First-principles data

## PbAs2Nb2O9 (space group I4/mmm)
PBE results
a: 4.086 Å
c: 21.62 Å
D_calc: 6.320 g/cm3
average nearest-neighbour interatomic distance: 2.036 Å

## La4FeCoO8 (space group Cmmm)
PBE+U results
maximum local spin moment: 4.130 μB

## WVO4 (space group Cmmm), spins alternating (010) planes
PBEsol results
remark: doubtful: it includes the strain energy of another functional's geometry
energy relative to the ferromagnetically initialized configuration: 19.79 meV per V atom

## Ni4ZnO5 (space group Immm), +1% biaxial strain in the (001) plane
rigid-ion Morse (force field) results
strain energy per atom: 2.168 meV atom⁻¹
mean in-plane normal stress in the tension-positive convention: 3.733 GPa

## Sr2TiPbO6 (space group Amm2)
PBE results
lowest optical-branch frequency at the BZ center (negative for an imaginary mode): 53.74 1/cm
average ε_∞: 5.446
directionally averaged long-wavelength refractive index: 2.334

## Ga3NAs2 (space group I-4m2)
PBE results
volume per atom: 19.2 Å^3/atom

## Li3Te4TaO12 (space group P1)
PBE results
computed E_g^dir: 3.182 eV

## calcium fluoride (space group Pmc21)
LDA results
computed E_g^dir: 6.420 eV
measured: CaF2 (fluorite, Fm-3m): smallest direct gap = 11.7 eV (single crystal, Γ15-Γ1 interband transition, above exciton peak, reflection spectra)

## stishovite (silicon dioxide) (space group P42/mnm)
PBEsol results
volume per atom: 8.0 Å^3/atom
measured: volume = 7.77 Å³/atom (diffraction)

## cesium hexachlorogermanate (space group Fm-3m), -0.75% biaxial strain in the (001) plane
PBEsol results
static relative permittivity: 5.7

## Ga2AlP3 (space group Cc)
PET-OMat-S+D3(BJ) (machine-learned potential) results
volume per atom: 20.2 Å^3/atom

## Ti2Si4C5 (space group R-3m)
rVV10 results
density of states within about 0.4 eV of the Fermi energy: 0.239 states/eV per atom

## Mo3Fe3Ge2 (space group Pmmm)
LDA results
net magnetic moment μ: 0.67 μB/atom

## Cr3Mn3Ge2 (space group P-6m2)
PBE results
formation energy from the elements: -0.02 eV atom⁻¹

## BiFe2AlO6 (space group R3), -2.4% biaxial strain in the (0001) plane, other dimensions held
PBE results
hole effective mass (harmonic mean over directions): 1.781 m₀
maximum local spin moment: 3.467 μB
strain energy per atom: 18.31 meV atom⁻¹
mean in-plane normal stress in the tension-positive convention: -10.62 GPa

## MoVS3Se (space group P3m1)
PBE results
net magnetic moment μ: 0.13 μB/atom

## Ba2SrSn3O9 (space group P-3m1)
PBE results
remark: doubtful
hole effective mass (harmonic mean over directions): 0.999 m₀

## InGa3S4 (space group P3m1)
PBEsol results
remark: doubtful: it includes the strain energy of another functional's geometry
formation energy from the elements: -0.61 eV atom⁻¹

## Cs2Tl2Br3Cl3 (space group Fmm2), -1.6% uniaxial strain along [010]
PBEsol results
strain energy per atom: 1.138 meV atom⁻¹
applied uniaxial stress (σ > 0 for tension): -0.602 GPa

## CaCdGeP2 (space group P63mc), +1% uniaxial strain along [11-20]
SevenNet-l3i5 (machine-learned potential) results
lowest optical-branch frequency at the BZ center (negative for an imaginary mode): 21.07 1/cm

## Nb2W2Mo (space group I4/mmm), +4.5% biaxial strain in the (001) plane
LDA results
volume per atom: 16.9 Å^3/atom

## zirconium(IV) chloride (space group P2/c), +1.2% shear strain between [001] and [010]
LDA results
strain energy per atom: 0.144 meV atom⁻¹
shearing stress: 0.152 GPa

## iron monoantimonide (space group Cmcm)
PET-OMat-S (machine-learned potential) results
volume per atom: 17.5 Å^3/atom

## MnGeO4 (space group Cmmm), +2% biaxial strain in the (001) plane
PBE results
net magnetic moment μ: 0.00 μB/atom